NaAsP₂S₆ (P1, triclinic) by r2SCAN meta-GGA → volume per atom 24.1 A^3/atom
As₂S₃ (P3₁, trigonal) by r2SCAN+rVV10 → volume per atom 25.9 A^3/atom; vs experiment: As2S3 (P21/c): volume = 23.14 Å³/atom (diffraction)